Simulation summary

Compound, Symmetry, Functional, Average volume per atom [Å3/atom], experimental value
K₂NaLi₃Ni₂O₄, #21, HISS, 13.7, -
TiNb₅Ni₉, #8, HSE12, 13.1, -
MgTi₄O₈, #216, r²SCAN, 11.5, -
Zr₃RuLi₂, #123, HSE, 18.1, -
Ga₅N₂PAs₂, #160, r²SCAN, 17.4, -
Ag₂Al₂SSe₃, #5, HSE, 23.8, -
HfZrAsP, R3m, PET-OMat-S (machine-learned potential), 19.2, -
Pt₃TiTeSe₇, #8, r2SCAN+rVV10, 22.8, -
VCr3Al5, Imm2, GGA-PBEsol, 13.7, -
NiCu₂Al₃, #123, GGA-PBEsol, 12.5, -
Fe4Pt2Pd3, C2/m, PET-OMat-S (machine-learned potential), 14.1, -
KTlInTiCl6, R3, MACE-MPA-0 (machine-learned potential), 31.0, -
BaCu2Si, C2/m, SevenNet-l3i5 (machine-learned potential), 21.6, -
ZnMoN₂, #186, r2SCAN+SOC, 10.5, -
double perovskite Cs₂AgAuCl₆, #139, GGA-PBEsol, 28.4, volume 29.98 Å³/atom (diffraction)
Ru₂RhAl₃, #123, PET-OMat-S (machine-learned potential), 13.5, -
lead metastannate (PbSnO₃), #140, GGA-PBEsol, 13.5, PbSnO3 (Fd-3m): volume 15.39 Å³/atom (diffraction)
CdZnTe₂, #156, B1WC, 30.8, -
CsKZn₂As₂, #164, r²SCAN, 28.5, -
Sc₃Hf₃MnSe₂, #189, rVV10, 19.8, -
NaLiMgCoF6, R3, r²SCAN, 11.0, -
In4AlN5, I-4m2, MACE-MPA-0 (machine-learned potential), 14.8, -
SrPd2InSn, P4/nmm, r²SCAN, 23.3, -
InGaAlN₃, #25, PET-OMat-S (machine-learned potential), 12.7, -